Task: estimate the PET-OMat-S (machine-learned potential) result for potassium sodium chloride (KNa$_2$Cl$_3$) [No. 71].
Answer: average volume per atom 26.4 Å^3/atom

Task: estimate the PBEsol result for La3NbO7 [Cmcm].
Answer: average volume per atom 14.6 Å^3/atom
When it is measured, the volume is 15.01 Å³/atom (diffraction).

Task: estimate the PET-OMat-S (machine-learned potential) result for Ga<sub>8</sub>InAlSb<sub>10</sub> [Pm, No. 6].
Answer: average volume per atom 30.7 Å^3/atom

Task: estimate the PET-OMAD-S+D3(BJ) (machine-learned potential) result for Hf2TiSnS8 [P2/m].
Answer: average volume per atom 19.7 Å^3/atom

Task: estimate the PBEsol result for fcc lithium metal.
Answer: average volume per atom 20.0 Å^3/atom
In experiments on it, the volume is 21.35 Å³/atom (diffraction).

Task: estimate the PBEsol result for PbSO3 [P21/m].
Answer: average volume per atom 14.5 Å^3/atom
Experiment gives it a volume of 14.77 Å³/atom (diffraction).

Q: What does PET-OMat-S (machine-learned potential) give for the Ta-Nb-W-Mo compound Ta$_2$NbWMo$_2$ [No. 35]?
A: The average volume per atom is 17.0 Å^3/atom.

Q: What does PBE give for titanium molybdenum silicide (Ti$_2$MoSi$_6$) [No. 21]?
A: The average volume per atom is 14.0 Å^3/atom.

Task: estimate the PBE+D3(BJ) result for MoVS4 [Pmmn].
Answer: average volume per atom 16.7 Å^3/atom

Q: What does SevenNet-l3i5 (machine-learned potential) give for In$_2$NP [No. 26]?
A: The average volume per atom is 20.5 Å^3/atom.

Task: estimate the PBEsol result for LaCu4Ni [Cmmm].
Answer: average volume per atom 14.9 Å^3/atom

Task: estimate the r²SCAN result for Sr2MgWO6 [Fm-3m].
Answer: average volume per atom 12.4 Å^3/atom